Simulation summary

## Cd3HgS2Te2 (P3m1), (11-20) surface, 8.7 Å film
DFT-r2SCAN results
electron affinity (EA): 4.0 eV

## KCdCO3F (P-6c2), N substituting for O, 1 in 18
r2SCAN+rVV10 results
theoretical width of the largest electronic gap close to E_F: 1.829 eV
theoretical E_gap (HOMO-LUMO): 1.829 eV
experimental value: undoped KCdCO3F (P-6m2): optical gap 5.46 eV (powder, UV-vis diffuse reflectance)

## Y2AgAl8 (Cmmm), Zn substituting for Al (site 2 of 3), 1 in 24
MS-PBEl results
remark: doubtful: it includes the strain energy of another functional's geometry
substitutional energy: 0.0 eV

## orthorhombic Pd2P (Cmc21)
DFT-PBEsol results
DOS near E_F (about ±0.4 eV): 0.339 states/eV per atom
isotropic shear modulus μ (Hill approximation): 37.56 GPa
VRH-averaged elastic modulus E: 104.8 GPa
isotropic Poisson ratio (VRH): 0.395
isotropic aggregate V_P: 4.771 km s⁻¹
polycrystalline shear wave velocity: 1.988 km s⁻¹

## orthorhombic WSi2C3 (Imm2)
DFT-HSE06 results
DOS near E_F (about ±0.2 eV): 0.237 states/eV per atom

## tetragonal Pt3Al (I4/mcm), Li replacing Al, sublattice concentration 1/8
DFT-r2SCAN results
remark: doubtful: the cell's symmetry or starting geometry may have kept it from a lower structure
a: 5.492 angstrom
unit-cell parameter c: 7.777 angstrom
average nearest-neighbor distance at the 12-coordinate dopant site: 2.758 angstrom
relative change in volume per atom: -0.628 %

## tetragonal SrCuIn3 (I4mm), (100) slab, film 6.7 angstroms in thickness
optPBE-vdW results
DOS near E_F (about ±0.2 eV): 0.599 states/eV per atom

## rhombohedral MgNi4O8 (R-3m)
DFT-HSE06 results
remark: not the ground state
theoretical width of the largest electronic gap close to E_F: 1.768 eV
theoretical E_gap (HOMO-LUMO): 1.768 eV
largest on-site spin moment: 1.715 Bohr magnetons

## PbCdZn2Se4 (I-4), (100) surface, 15.3 Å film
r2SCAN+SOC results
electron affinity (EA): 3.8 eV

## Y4SnSbS2 (P2/m)
PET-OMat-S (machine-learned potential) results
heat of formation: -1.4 eV atom⁻¹

## monoclinic ScHfZr2N4 (P2/m), neutral Sc-site vacancy, pure-element reservoirs, 32-atom supercell
PET-OMAD-S (machine-learned potential) results
energy of formation: 4.2 eV

## La3YO6 (Cm)
DFT (LDA) results
remark: doubtful: it includes the strain energy of another functional's geometry
energy of mixing ΔE_mix (reference states: La2O3 and Y2O3, both in space group P-3m1): 18.28 meV atom⁻¹

## tetragonal Fr2NaLiTe2 (P-4m2)
DFT-HSE06 results
density: 5.125 g/cm^3
mean NN distance: 3.350 angstrom
average bond length from Na to its 4 closest atoms: 3.063 angstrom
average bond length from Li to its 4 closest atoms: 3.063 angstrom

## tetragonal ordered Fe2Ga0.5Al2.5 (P4/mmm), (110) slab, film 4.1 angstroms in thickness
DFT-PBEsol results
E_vac − E_F: 4.4 eV

## tetragonal Nb4VIr5 (P4/mmm), (101) slab, film 11.2 angstroms in thickness
r2SCAN+SOC results
remark: doubtful: it includes the strain energy of another functional's geometry
surface energy σ: 2.9 J m-2

## orthorhombic platinum monosilicide, Cu replacing Pt, x_Cu = 25%
SCAN results
DOS near E_F (about ±0.4 eV): 0.263 states/eV per atom

## orthorhombic ordered In4.5Ga0.5Sn (Pmmm)
PET-OMAD-S (machine-learned potential) results
remark: doubtful: it relaxed to a cell whose proportions differ from the given one's by over 8%
bulk modulus B_0: 43 GPa

## orthorhombic LiSc2NbN4 (Fmm2), neutral N-site vacancy (next to 2 Li, 2 Nb and 2 Sc), cell size N_atoms = 32
DFT-r2SCAN results
avg. 1NN radial relaxation around the defect (+ outward, − inward): 0.173 angstrom
largest displacement magnitude among host-lattice atoms: 0.449 angstrom

## Ru3PtGa4 (R-3m), neutral Ru vacancy (14-fold site), 32-atom cell
r2SCAN+SOC results
DOS near E_F (about ±0.4 eV): 0.366 states/eV per atom

## orthorhombic aluminium tetraoxycarbide (Cmc21), Nb replacing Al (site 3 of 3), x_Nb = 4.17%
DFT-HSE06 results
theoretical width of the largest electronic gap close to E_F: 2.279 eV
theoretical E_gap (HOMO-LUMO): 1.989 eV
M_tot per cell: 2 Bohr magnetons

## hexagonal ordered GaTe0.5Se0.5 (P63mc), 2D sheet, 2-layer
rev-vdW-DF2 results
effective mass of electrons: 0.13 m0

## tetragonal Zr2TiPd4Sb4 (I-42m)
M06-SX results
theoretical bandgap: 0.7 eV

## tetragonal CsGdTe4 (P4/nbm), (100) slab, film 6.8 angstroms in thickness
DFT-HSE06 results
electron affinity (EA): 3.6 eV

## rhombohedral ordered Ge0.125Si0.875 (R-3m), (0001) biaxial strain ε = +0.8% (a {111} plane of the underlying cubic structure)
AM05 results
DOS near E_F (about ±0.4 eV): 0.483 states/eV per atom

## MgCd2Se3 (P-3m1), (11-20) surface, 7.9 Å film
N12-SX results
electron affinity (EA): 4.2 eV

## ζ-Ti4N3
MACE-MPA-0 (machine-learned potential) results
remark: doubtful: the cell is unstable against strain in DFT
elastic stiffness constant C44: 47.28 GPa
isotropic Poisson ratio (VRH): 0.319
isotropic aggregate V_P: 8.110 km s⁻¹
polycrystalline shear wave velocity: 4.180 km s⁻¹
θ_D from elastic constants: 631.6 K

## monoclinic HfTaS3Se (Pm), 2D sheet, 3-layer
HSE06+D3(BJ) results
theoretical bandgap: 0.0 eV

## tetragonal ScZrTaO6 (P42nm)
WC results
hole effective mass m_h* harmonically averaged over directions: 1.971 m0

## monoclinic BaLa5Sb6 (C2/m), Zr replacing La (site 3 of 3), sublattice concentration 1/15
DFT-r2SCAN results
substitutional energy: 1.3 eV

## rhombohedral Ga6N5P (R3)
DFT-r2SCAN results
onset energy of strong light absorption (abs. coeff. 10/μm): 3.692 eV
reflectivity at 589 nm: 20.74 %
589 nm refractive index: 2.661
imaginary refractive index (589 nm): 0.162
193 nm refractive index: 2.672
imaginary refractive index (193 nm): 1.546

## In4S3Se3 (C2), (100) surface, 9.8 Å film
DFT-r2SCAN results
valence band maximum below the vacuum level: 6.1 eV

## orthorhombic ZrNb2P (Cmcm), Ta replacing Nb, sublattice concentration 1/12
MS0 results
DOS near E_F (about ±0.4 eV): 0.492 states/eV per atom